First-principles data

Ca3Mg4Si4 (Immm)
functional: PBEsol
mass density: 2.32 g/cm^3
total density of states (TDOS) at E$_{F}$: 0.15 per eV per atom

K3CoO4 (I-42m)
functional: r2SCAN+U
mass density: 2.77 g/cm^3
formation energy with respect to competing phases: 102 meV atom⁻¹

CoSn17Se35Br (Cm)
functional: r2SCAN+rVV10
net magnetic moment μ: 0.00 μB per atom

Ga4 Pd1 (#229)
functional: r²SCAN
calculated band gap: 0.00 eV

O1 Se1 Sr1 Zn1 (#186), face: (1 1 6)
functional: r2SCAN, with faces that a learned potential relaxed and DFT didn't
5 nm particle formation energy from slabs optimized with a machine learning potential rather than DFT: -1.873 eV atom⁻¹

As3 Co2 Ni2 Te2 (#160)
functional: r²SCAN
net magnetic moment μ: 0.00 μB per atom

B1 Hf3 Sn1 (#221)
functional: r2SCAN+rVV10
mass density: 11.68 g/cm^3
formation energy with respect to competing phases: 132 meV atom⁻¹
cohesive energy: 6.43 eV atom⁻¹
total density of states (TDOS) at E$_{F}$: 0.45 per eV per atom

Ga1 Hf2 N3 (#11)
functional: r²SCAN
ΔE$_{f}$: -1.34 eV atom⁻¹

GaAs doped to 10^16.1 cm⁻³ with beryllium, grown at 750 °C in 10^−1 bar of hydrogen with the anion chemical potential a fraction 0.6 of the way from the anion-poor to the anion-rich limit, and subsequently annealed at 400 °C
functional: VASP (PBEsol)
log10 of the hole concentration in cm⁻³: 16.50
thermal ionisation energy of the acceptor: 0.0202 eV
supersaturation of the dopant: -1.50 eV

O20 Pb2 Sn1 Ti7 (#35)
functional: HSE06
calculated smallest direct gap: 2.52 eV

Al1 La1 Mg1 S4 (#23)
functional: r²SCAN
net magnetic moment μ: 0.00 μB per atom

spinel cadmium thioaluminate (#227)
functional: r2SCAN+rVV10
cell volume per atom: 19.3 Å³/atom
lab value: CdAl2S4 (I-4): volume 22.82 Å³/atom (diffraction)

Ba1 Lu1 S1 Sn1 (#63)
functional: r²SCAN
cell volume per atom: 28.9 Å³/atom

Ni1 Se36 Sn17 (#164)
functional: r2SCAN+rVV10
cell volume per atom: 25.9 Å³/atom

Na-doped SnS (10^18.2 cm⁻³) grown at 275 °C with an anion share of 1
functional: VASP (PBEsol with hybrid band edges)
log10 of the hole concentration in cm⁻³: 18.33
log₁₀ solid solubility (cm⁻³): 19.61
supersaturation of the dopant: -0.310 eV

thorium ditelluride (#164)
functional: PBEsol
net magnetic moment μ: 0.00 μB per atom